{"compound": "GaN4Ti8", "space_group": "I4/m", "method": "r2SCAN", "a [Å]": 10.37, "c-axis lattice parameter [Å]": 3.021, "ρ [g/cc]": 5.205, "mean distance to the closest neighbouring atom [Å]": 2.109}
{"compound": "AsBr2Ca3Cl", "space_group": "P4/mmm", "method": "HSE06", "a [Å]": 5.850, "c-axis lattice parameter [Å]": 5.963, "ρ [g/cc]": 3.177, "mean distance to the closest neighbouring atom [Å]": 2.925}
{"compound": "AgAuS8V4", "space_group": "Cm", "system": "under 1.5 GPa", "method": "r2SCAN", "a [Å]": 6.366, "lattice parameter b [Å]": 14.97, "c-axis lattice parameter [Å]": 6.349, "ρ [g/cc]": 4.850, "mean distance to the closest neighbouring atom [Å]": 2.314, "distance from silver to the closest atom in its first coordination shell [Å]": 2.319}
{"compound": "As2Ga5N3", "space_group": "R3m", "method": "PBEsol", "a [Å]": 3.486, "c-axis lattice parameter [Å]": 43.94, "ρ [g/cc]": 5.821, "mean distance to the closest neighbouring atom [Å]": 2.070}
{"compound": "Be2S5Zn3", "space_group": "R3m", "method": "r2SCAN", "a [Å]": 3.666, "c-axis lattice parameter [Å]": 45.16, "ρ [g/cc]": 3.549, "mean distance to the closest neighbouring atom [Å]": 2.205, "distance from zinc to the closest atom in its first coordination shell [Å]": 2.289, "longest Zn–neighbour distance in the first coordination sphere [Å]": 2.320}
{"compound": "CdO3Zr", "space_group": "Pnma", "system": "under 5 GPa", "method": "HSE06", "a [Å]": 5.647, "lattice parameter b [Å]": 7.960, "c-axis lattice parameter [Å]": 5.478, "ρ [g/cc]": 6.788, "mean distance to the closest neighbouring atom [Å]": 2.116, "distance from oxygen to the closest atom in its first coordination shell [Å]": 2.077}
{"compound": "F2Hf2NbO8V", "space_group": "Cm", "method": "r2SCAN", "a [Å]": 9.188, "lattice parameter b [Å]": 6.972, "c-axis lattice parameter [Å]": 8.086, "ρ [g/cc]": 4.863, "mean distance to the closest neighbouring atom [Å]": 1.848, "cell angle beta (conventional cell) [°]": 118.5}
{"compound": "CaHf3O9Pb2", "space_group": "Cmmm", "method": "r2SCAN", "a [Å]": 5.812, "lattice parameter b [Å]": 17.39, "c-axis lattice parameter [Å]": 4.093, "ρ [g/cc]": 9.101, "mean distance to the closest neighbouring atom [Å]": 2.184, "distance from hafnium to the closest atom in its first coordination shell [Å]": 2.039}
{"compound": "MgCd2Te3", "space_group": "Cc", "system": "+0.5% uniaxial strain along [010]", "method": "HSE06", "a [Å]": 7.975, "lattice parameter b [Å]": 13.91, "c-axis lattice parameter [Å]": 7.981, "ρ [g/cc]": 5.023, "mean distance to the closest neighbouring atom [Å]": 2.811, "distance from cadmium to the closest atom in its first coordination shell [Å]": 2.841}
{"compound": "ordered In0.5Ga0.5Sb", "space_group": "P3m1", "method": "r2SCAN", "a [Å]": 4.473, "c-axis lattice parameter [Å]": 7.399, "ρ [g/cc]": 5.546, "mean distance to the closest neighbouring atom [Å]": 2.710}
{"compound": "BiP2Sc3", "space_group": "P63/mmc", "system": "under uniaxial strain of -1.5% in the [0001] direction", "method": "r2SCAN", "a [Å]": 3.848, "c-axis lattice parameter [Å]": 19.78, "ρ [g/cc]": 5.311, "mean distance to the closest neighbouring atom [Å]": 2.695, "distance from scandium to the closest atom in its first coordination shell [Å]": 2.614, "longest Sc–neighbour distance in the first coordination sphere [Å]": 2.690}
{"compound": "Gd2OSc2", "space_group": "P4/mmm", "system": "under 8 GPa", "method": "PBEsol", "a [Å]": 4.798, "c-axis lattice parameter [Å]": 4.159, "ρ [g/cc]": 7.291, "mean distance to the closest neighbouring atom [Å]": 2.426}
{"compound": "Fe4NiPd3", "space_group": "I4/mmm", "system": "under biaxial strain of +1.6% in the (001) plane", "method": "PBEsol", "a [Å]": 3.759, "c-axis lattice parameter [Å]": 14.51, "ρ [g/cc]": 9.745, "mean distance to the closest neighbouring atom [Å]": 2.595, "distance from palladium to the closest atom in its first coordination shell [Å]": 2.578, "longest Pd–neighbour distance in the first coordination sphere [Å]": 2.658}
{"compound": "AlBaInPo4", "space_group": "I222", "method": "r2SCAN", "a [Å]": 7.115, "lattice parameter b [Å]": 8.746, "c-axis lattice parameter [Å]": 8.941, "ρ [g/cc]": 6.656, "mean distance to the closest neighbouring atom [Å]": 2.907}
{"compound": "enargite-type Cu3PSe4", "method": "r2SCAN", "a [Å]": 7.675, "lattice parameter b [Å]": 6.667, "c-axis lattice parameter [Å]": 6.377, "ρ [g/cc]": 5.470, "mean distance to the closest neighbouring atom [Å]": 2.314, "distance from copper to the closest atom in its first coordination shell [Å]": 2.381, "expt.": "a = 7.697, b = 6.661, c = 6.381 Å (diffraction, on the paper's own axes)"}
{"compound": "Cu2MgO2Se2Sr2", "space_group": "I4/mmm", "method": "HSE06", "a [Å]": 4.068, "c-axis lattice parameter [Å]": 18.40, "ρ [g/cc]": 5.634, "mean distance to the closest neighbouring atom [Å]": 2.376, "distance from magnesium to the closest atom in its first coordination shell [Å]": 2.034, "longest Mg–neighbour distance in the first coordination sphere [Å]": 2.034}
{"compound": "GaIn5Se6", "space_group": "Cm", "method": "HSE06+D3", "a [Å]": 20.71, "lattice parameter b [Å]": 3.977, "c-axis lattice parameter [Å]": 8.828, "ρ [g/cc]": 5.291, "mean distance to the closest neighbouring atom [Å]": 2.591, "cell angle beta (conventional cell) [°]": 105.3}
{"compound": "Na2SiSe3", "space_group": "Cmc21", "system": "+1% biaxial strain in the (001) plane", "method": "HSE06", "a [Å]": 13.72, "lattice parameter b [Å]": 8.175, "c-axis lattice parameter [Å]": 6.046, "ρ [g/cc]": 3.046, "mean distance to the closest neighbouring atom [Å]": 2.487, "distance from sodium to the closest atom in its first coordination shell [Å]": 2.957}
{"compound": "C2H2N6O4", "space_group": "P21/c", "system": "under 4 GPa", "method": "r2SCAN+D3(BJ)", "a [Å]": 8.369, "lattice parameter b [Å]": 7.461, "c-axis lattice parameter [Å]": 9.351, "ρ [g/cc]": 2.218, "mean distance to the closest neighbouring atom [Å]": 1.219, "distance from carbon to the closest atom in its first coordination shell [Å]": 1.083, "expt.": "C2H2N6O4 (P21/c): a = 9.213, b = 7.761, c = 10.18 Å (single crystal, 293 K, single-crystal X-ray diffraction, on the paper's own axes)"}
{"compound": "α-As2Te3", "space_group": "C2/m", "system": "+2% uniaxial strain along [001]", "method": "r2SCAN+D3(BJ)", "a [Å]": 14.52, "lattice parameter b [Å]": 3.999, "c-axis lattice parameter [Å]": 10.15, "ρ [g/cc]": 6.023, "mean distance to the closest neighbouring atom [Å]": 2.701, "distance from arsenic to the closest atom in its first coordination shell [Å]": 2.640, "expt.": "As2Te3 (C2/m): a = 14.337, b = 4.015, c = 9.887 Å (powder diffraction, on the paper's own axes); unstrained As2Te3 (C2/m): density = 6 g/cm³ (300 K)"}
{"compound": "C2HCl5", "space_group": "Pnma", "method": "HSE06+D3", "a [Å]": 10.62, "lattice parameter b [Å]": 10.86, "c-axis lattice parameter [Å]": 6.344, "ρ [g/cc]": 1.837, "mean distance to the closest neighbouring atom [Å]": 1.563, "distance from carbon to the closest atom in its first coordination shell [Å]": 1.089}
{"compound": "Mg2O8V3", "space_group": "C2/m", "system": "under biaxial strain of -3% in the (001) plane", "method": "HSE06", "a [Å]": 10.24, "lattice parameter b [Å]": 5.534, "c-axis lattice parameter [Å]": 4.843, "ρ [g/cc]": 4.227, "mean distance to the closest neighbouring atom [Å]": 1.858, "distance from vanadium to the closest atom in its first coordination shell [Å]": 1.822}
{"compound": "Cu4NiS7Si2", "space_group": "C2", "system": "under 3 GPa", "method": "r2SCAN", "a [Å]": 11.48, "lattice parameter b [Å]": 5.129, "c-axis lattice parameter [Å]": 8.088, "ρ [g/cc]": 4.194, "mean distance to the closest neighbouring atom [Å]": 2.165, "distance from nickel to the closest atom in its first coordination shell [Å]": 2.243, "expt.": "Cu4NiS7Si2 (C2): a = 11.551 Å (on the paper's own axes)"}
{"compound": "In2Sb4SnZn", "space_group": "Fmm2", "method": "r2SCAN", "a [Å]": 9.101, "lattice parameter b [Å]": 9.107, "c-axis lattice parameter [Å]": 12.89, "ρ [g/cc]": 5.598, "mean distance to the closest neighbouring atom [Å]": 2.726}